At the vdW-DF3-opt2 level, B2 PtSc shows a volume of 17.6 Å³ per atom. In the lab, it shows a volume of 17.45 Å³/atom (diffraction).
At the AM05 level, rhombohedral BiI$_{3}$ (remark: it relaxed far from the starting structure) shows a volume of 78.9 Å³ per atom. Measurements on it find a volume of 42.23 Å³/atom (diffraction).
According to optB86b-vdW, skutterudite CoSb$_{3}$ has an isotropic shear modulus of 59.9 GPa, an isotropic Young's modulus of 147 GPa, an isotropic Poisson's ratio of 0.225, an elastic constant C11 of 191 GPa, an elastic constant C12 of 38.0 GPa and an elastic constant C13 of 38.0 GPa. As measured, CoSb3 (Im-3) has a shear modulus of 60 GPa (skutterudite, 298 K, 99% dense), a Young's modulus of 136 GPa (skutterudite, 298 K, 99% dense) and a Poisson's ratio of 0.22.
According to HISS, NaAsSe2 [Pbca] (on the r2SCAN+rVV10 structure) has a calculated band gap of 1.81 eV. Measurements on NaAsSe2 (gamma, monoclinic Pc) find a band gap of 1.87 eV (powder, 300 K, diffuse reflectance).
At the LAK level, alpha-CoI$_{2}$ (at the r2SCAN+U+rVV10 geometry) shows a calculated least direct gap of 1.36 eV.
At the PBEsol+U level, rock-salt CoO (remark: on the crystal relaxed again in that) shows an electronic permittivity of 6.46. Experiment gives it an electronic permittivity of 5.3 (experimental column of Table I).
According to LDA, cubic SrF2 [Fm-3m] has a static permittivity of 6.7. Experiment gives it a static permittivity of 6.5 (fluorite, 298 K).
According to HSE06, full-Heusler AlMn$_{2}$V has an energy of formation of -0.36 eV per atom.